Simulation summary

DFT-PBEsol run on CdHgTe2 in P3m1 finished: a-axis length = 4.596 Å, c lattice constant = 7.533 Å, mass density = 6.847 g/cm^3, mean nearest-neighbour distance = 2.816 Å
r²SCAN+D3(BJ) run on InGa₇Se₈ in P3m1, +3.6% [11̄00]/[0001] shear strain finished: conduction-band effective mass = 0.14 m_e
WC run on molybdenum finished: mean density of states in a window of roughly ±0.2 eV centred on E_F = 0.622 states/eV per atom, mean Fermi speed = 7.964 10⁵ m/s, modulus of rigidity (Hill average) = 124.7 GPa, aggregate Young's modulus Y (VRH) = 325.2 GPa, single-crystal elastic constant C11 = 486.3 GPa, single-crystal elastic constant C12 = 171.2 GPa; vs expt.: shear modulus 125 GPa (bcc, polycrystal), Young's modulus 324 GPa (bcc, 298 K), C11 463.7 GPa (single crystal, 273 K), C12 168 GPa (single crystal, 298 K)
DFT-PBE run on PdNi in R-3m, -0.5% uniaxial strain along [11-20] finished: mean atomic volume = 13.3 Å³ per atom
MACE-MPA-0 (machine-learned potential) run on h-scandium nitride, initial structure: wurtzite finished: mean atomic volume = 13.4 Å³ per atom; vs expt.: ScN (Fm-3m): volume 11.39 Å³/atom (diffraction)
MS2 run on TiSe2, sheet, on the lattice of TiS2 finished: electron affinity (EA) = 5.54 eV
SevenNet-0 (machine-learned potential) run on Fe₂Co₃Ni₃ in Pmmm finished: E_f = -0.02 eV per atom
HSE06@PBE run on Cs₂MoNaF₆ in Fm3̄m, (111) biaxial strain, ε = -1.2% finished: net spin moment = 0.30 μB per atom
DFT-PBE run on CrNb₃S₆ in P6₃22 finished: net spin moment = 0.30 μB per atom; vs expt.: saturation moment per atom 0.29 μB (sqrt3 x sqrt3 Cr-intercalated 2H-NbS2, 4.2 K, M(H) magnetometry)
DFT-r2SCAN run on Zr₂N₂O in Pnma (remark: doubtful: the gap is so narrow that the bands may be crossed or inverted) finished: computed direct band gap = 0.131 eV
PBE+U run on BaSb₂Fe₂O₇ in R32 finished: net spin moment = 0.00 μB per atom
GFN1-xTB (tight binding) run on CaF2-type nickel disilicide, (110) biaxial strain, ε = +2% finished: E(ε) − E(0) = 3.079 meV/atom, average in-plane normal stress (+ tensile, − compressive) = 1.520 GPa